Ga<sub>7</sub>P<sub>6</sub>As (#160) | GGA-PBE | mean electron effective mass: 0.09 electron masses
MoReS<sub>2</sub>Se<sub>2</sub> (#156) | rev-vdW-DF2 | formation energy: -0.55 eV per atom
monoclinic InGaO<sub>3</sub> (#12), -1.5% uniaxial deformation along [010], cell otherwise fixed | HSE06@PBE | calculated band gap: 3.44 eV [observed: unstrained InGaO3 (β-Ga2O3 type, C2/m): band gap 3.3 eV (approximate)]
YMoSe<sub>3</sub> (#156), +1.5% uniaxial deformation along [11-20], cell otherwise fixed | PBE+D3(BJ) | net magnetic moment: 0.26 μB per atom
LiNbO<sub>3</sub> (#12) | MACE-MPA-0 (machine-learned potential) | volume: 12.7 Å³ per atom [observed: LiNbO3 (R3c): volume 10.62 Å³/atom (diffraction)]
hexagonal delafossite CuScO<sub>2</sub> | MACE-MPA-0 (machine-learned potential) | elastic constant C44: 15.00 GPa | Poisson's ratio (Hill average): 0.366 | longitudinal speed of sound in a polycrystal: 6.583 km/s | transverse speed of sound in a polycrystal: 3.023 km/s | elastic Debye temperature: 430.6 K
InAlN<sub>2</sub> (#156), ε_[0001] = +0.5%, uniaxial | GGA-PBEsol | energy relative to the unstrained cell: 0.272 meV/atom | uniaxial stress, positive in tension: 1.420 GPa
Te (#12), at 0.5 GPa | rev-vdW-DF2 (remark: doubtful: it relaxed to a cell whose proportions differ from the given one's by over 8%) | volume: 33.1 Å³ per atom [observed: Te (P3121) at ambient pressure: volume 33.99 Å³/atom (diffraction)]
SnSi<sub>5</sub>C<sub>3</sub>Ge<sub>3</sub> (#156) | DFT-LDA | density of states within about 0.4 eV of the Fermi level: 0.137 states/eV per atom
InVAs<sub>2</sub>I<sub>2</sub> (#8) | PBE+D3(BJ) | volume: 27.6 Å³ per atom
fcc Sn | GGA-PBEsol (remark: doubtful: the k-mesh, or the interpolation on it, may be too coarse) | energy relative to the I4/mmm structure: 18.02 meV/atom
cubic PbHfO3 (Pm-3m) | HSEsol | calculated smallest direct gap: 3.408 eV [observed: PbHfO3 (perovskite, Pbam): band gap 3.4 eV (optical measurement)]
InSn (#67), (100)-plane biaxial strain: -1.5% | GGA-PBEsol | density of states within about 0.2 eV of the Fermi level: 0.478 states/eV per atom | mean Fermi velocity: 10.29 10⁵ m/s
NaTl<sub>2</sub>Bi (#225) | GGA-PBEsol (remark: doubtful: differences from other cells or methods may come from unequal k-meshes, smearings or other settings; without LO-TO splitting) | highest zone-center phonon frequency: 123 cm⁻¹
MgZnO<sub>2</sub> (#8), ε_[001] = +3%, uniaxial | SevenNet-0 (machine-learned potential) | energy relative to the unstrained cell: 3.999 meV/atom | uniaxial stress, positive in tension: 3.539 GPa
GeSi<sub>3</sub>O<sub>8</sub> (#65) | GGA-PBEsol | lattice constant a: 5.988 Å | lattice constant b: 6.034 Å | lattice constant c: 5.466 Å | density: 4.790 g/cm³ | mean distance to the nearest neighbour: 1.781 Å | shortest distance from Si to its first shell of neighbours: 1.763 Å